Calculated properties

At the PET-OMat-S (machine-learned potential) level, AgCu2I3 (space group I-4m2) shows a formation energy from the elements of -0.28 eV atom⁻¹. At the DFT (LDA) level, ordered W0.25Mo0.75SeTe (space group Pm, #6) shows a calculated band-gap energy of 0.61 eV. At the PET-OMat-S (machine-learned potential) level, ScInN2 (space group P-3m1) shows a formation energy from the elements of -0.84 eV atom⁻¹. According to DFT (LDA), RhCuAl2 (space group P4/mmm) has a formation energy from the elements of -0.67 eV atom⁻¹. According to HSE06@PBE, GePb2O6 (space group C222, #21) has a calculated band-gap energy of 2.20 eV. According to DFT-PBEsol, Hg2CdSeTe2 (space group Imm2) (on the lattice of Hg2ZnSeTe2) has a mean NN distance of 2.674 Å and a mean Cd-site bond distance (CN = 4) of 2.664 Å. At the PBE0@PBE level, an atomically thin sheet of zirconium disulfide (+1.5% uniaxial strain along the shortest lattice vector, other dimensions fixed) shows an ionization potential of 7.37 eV. At the MACE-MPA-0 (machine-learned potential) level, ordered Sn0.5Ge0.25Si0.25O2 (space group P2/m, #10) (remark: without LO-TO splitting) shows an ω_max(Γ) of 797 cm⁻¹. According to PET-OMAD-S (machine-learned potential), SnBe2LiGe (space group P4/nmm, #129) has an elastic stiffness constant C44 of 15.84 GPa. At the PBE+U level, CdFeCr2O6 (space group Pmc21) shows a formation energy from the elements of -1.80 eV atom⁻¹. At the DFT-PBE level, Ta5Ge3 (space group I4/mcm, #140) shows an average DOS within approximately ±0.4 eV of the Fermi level of 0.372 states/eV per atom. According to CHGNet 0.3.0 (machine-learned potential), HfTa3 (space group Cmmm) (+3% uniaxial strain along [001], other dimensions held) has a ΔE vs. the undeformed cell of 11.31 meV atom⁻¹ and a uniaxial stress σ (positive in tension) of 6.147 GPa. According to DFT-r2SCAN, eta-Cu2In (space group P63/mmc) (at 10 GPa) has an average DOS within approximately ±0.2 eV of the Fermi level of 0.155 states/eV per atom. According to DFT (LDA), half-Heusler PtScSb (remark: without LO-TO splitting) has an ω_max(Γ) of 227 cm⁻¹. At the DFT (LDA) level, ordered ZrGeSe0.5S0.5 (space group P4mm, #99) shows an average volume per atom of 17.7 Å^3/atom. According to DFT-PBEsol, AlCu2ScO4 (space group C2/m, #12) ([010]–[100] shear strain: +2.25%) has a ΔE vs. the undeformed cell of 0.458 meV atom⁻¹ and a shear stress component of 0.597 GPa. At the DFT-PBEsol level, CuScO2 (space group P-6m2) shows a cell parameter a of 3.624 Å, a c lattice constant of 4.234 Å, a density ρ of 4.844 g cm⁻³, a mean NN distance of 2.092 Å, a shortest Sc–X distance (X in the first shell) of 2.092 Å and a largest Sc–ligand distance in the first coordination shell of 2.117 Å. According to PET-OMAD-S (machine-learned potential), WHfCN (space group P3m1, #156) has an average volume per atom of 11.0 Å^3/atom. At the HSE06@PBE level, ordered Mg0.25Cd0.25Zn0.5Se (space group Pm, #6) (constrained to the MgCdZn2S4 lattice) shows a calculated Eg (direct) of 2.676 eV. At the DFT-PBE level, Ta2N (space group P-31m) shows an average volume per atom of 13.5 Å^3/atom. In the lab, Ta3Sb (Pm-3n) shows a = 5.26 Å (A15). According to DFT-PBEsol, Ta3Sb (space group Pm-3n, #223) has a density ρ of 15.34 g cm⁻³, a mean NN distance of 2.698 Å, a cell parameter a of 5.241 Å and a mean Sb-site bond distance (CN = 12) of 2.930 Å. In experiments on unstrained Ni4B3 (C2/c), the volume is 8.52 Å³/atom (diffraction). According to DFT (LDA), Ni4B3 (space group C2/c) (-2% biaxial strain in the (001) plane) has an average volume per atom of 7.9 Å^3/atom. According to CHGNet 0.3.0 (machine-learned potential), VTiHf2O8 (space group Cm, #8) has an average volume per atom of 13.4 Å^3/atom. Experimentally, TlCl (Pm-3m) has a volume of 29.68 Å³/atom (diffraction). According to PET-MAD-S 1.6 (machine-learned potential), TlCl (space group Pm-3m) has an average volume per atom of 28.3 Å^3/atom. According to DFT-PBE, CoRu2 (space group P-3m1) (on the lattice of CoAl2) has an average DOS within approximately ±0.2 eV of the Fermi level of 1.525 states/eV per atom, an average Fermi velocity of 3.467 10⁵ m/s, a spin polarisation near the Fermi level of -15.28 % and a highest spin moment of any atom of 1.535 μ_B. At the DFT-PBE level, Co2AgCu2 (space group R-3m) (+2.4% biaxial strain in the (0001) plane) shows a net magnetization of 0.67 Bohr magnetons per atom. According to rev-vdW-DF2, ordered WSe1.75Te0.25 (space group Pm, #6) (+1.6% equibiaxial strain in (001)) has a calculated band-gap energy of 0.76 eV. According to DFT (LDA), ordered Sc0.125Ga0.375Al0.5N (space group Cm, #8) (remark: doubtful: it includes the strain energy of another functional's geometry) has a formation energy from the elements of -1.40 eV atom⁻¹. According to PBE+D3(BJ), Mo3TaS8 (space group Imm2, #44) (-0.5% uniaxial deformation along [001]) (remark: doubtful) has an average DOS within approximately ±0.4 eV of the Fermi level of 0.230 states/eV per atom. Experiment gives Te (P3221) a volume of 34.00 Å³/atom (diffraction). At the PET-MAD-S 1.6 (machine-learned potential) level, t-tellurium shows an average volume per atom of 36.4 Å^3/atom. According to DFT-PBE, Cd3PbSe4 (space group R3m, #160) (remark: doubtful) has a mh* (harmonic average over directions) of 0.960 m₀. According to GLLB-SC, SnGe5Si10 (space group P1) (-2.4% uniaxial strain along [010]) (remark: doubtful: the k-points may have missed a band edge, or a crossing of bands) has a calculated band-gap energy of 0.53 eV.